According to DFT-PBEsol, VCsCl6 [F-43m] has a volume per atom of 31 A^3/atom.
At the rev-vdW-DF2 level, Zr2HfS3Se3 [R3] (-0.5% uniaxial strain along [11-20]) shows a volume per atom of 24 A^3/atom.
At the rVV10 level, C5Cl3MnO5Sn [P21/c] (+2% biaxial strain in the (001) plane) shows a volume per atom of 20 A^3/atom. In the lab, unstrained C5Cl3MnO5Sn (P21/c) shows a volume of 20.69 Å³/atom (diffraction).
At the SevenNet-0 (machine-learned potential) level, Rh4VMg3 [R-3m] shows a volume per atom of 15 A^3/atom.
According to DFT-PBEsol, InP3N4 [Cm] has a volume per atom of 13 A^3/atom.
At the PET-MAD-S 1.6 (machine-learned potential) level, Ba5AuZn4 [P4/mmm] (-1.5% uniaxial strain along [100]) shows a volume per atom of 33 A^3/atom.
According to DFT-r2SCAN, Al6Zn2HfY3 [R3m] has a volume per atom of 19 A^3/atom.
At the BEEF-vdW level, CdNi2 [Pnma] shows a volume per atom of 14 A^3/atom.
At the r2SCAN+rVV10 level, In2VZr3C2 [P3m1] shows a volume per atom of 17 A^3/atom.
According to DFT-r2SCAN, Y2AsSb [P4/mmm] has a volume per atom of 27 A^3/atom.
According to MACE-MPA-0 (machine-learned potential), CoRh5 [P4/mmm] (-2% uniaxial strain along [001]) has a volume per atom of 14 A^3/atom.
According to DFT-r2SCAN, GaInTe2 [I222] (at 0.5 GPa) has a volume per atom of 30 A^3/atom.
According to DFT-PBEsol, LaSO [Cmce] has a volume per atom of 19 A^3/atom. In the lab, it shows a volume of 19.43 Å³/atom (diffraction).
At the DFT-r2SCAN level, Zn2MoO4 [C2/c] shows a volume per atom of 13 A^3/atom.
According to r2SCAN+D4, C11H20N2O3 [P1] (at 2 GPa) has a volume per atom of 7 A^3/atom. When C11H20N2O3 (P1) at ambient pressure is measured, the volume is 8.64 Å³/atom (298 K, diffraction).
At the HSE06+D3(BJ) level, ZrSPo [Pnma] (+3% uniaxial strain along [100]) shows a volume per atom of 27 A^3/atom.
According to PET-MAD-S 1.6 (machine-learned potential), Zr3NiO [Cmcm] (-0.5% uniaxial strain along [100]) has a volume per atom of 16 A^3/atom.
At the PET-OMat-S (machine-learned potential) level, BN [F-43m] (-2% biaxial strain in the (111) plane) shows a volume per atom of 6 A^3/atom. In the lab, unstrained BN (F-43m) shows a volume of 5.91 Å³/atom (diffraction).
According to MACE-MPA-0 (machine-learned potential), ZnMgO2 [Pmmn] has a volume per atom of 10 A^3/atom.
According to DFT-HSE06, ZnGeO3 [R32] has a volume per atom of 10 A^3/atom.
According to DFT-PBEsol, TlGeTe3 [P21/m] (at 1 GPa) (remark: doubtful: the cells may differ in a second way, such as a distortion that only some of them made, so their differences needn't come from the stated change) has a volume per atom of 29 A^3/atom.
At the DFT-r2SCAN level, TiZnBr6 [R-3] shows a volume per atom of 26 A^3/atom.
According to DFT-HSE06, Zn3Ti9CN2 [P-3m1] has a volume per atom of 14 A^3/atom.
According to rSCAN, GaFeY [P4/nmm] (+2% biaxial strain in the (110) plane) has a volume per atom of 19 A^3/atom.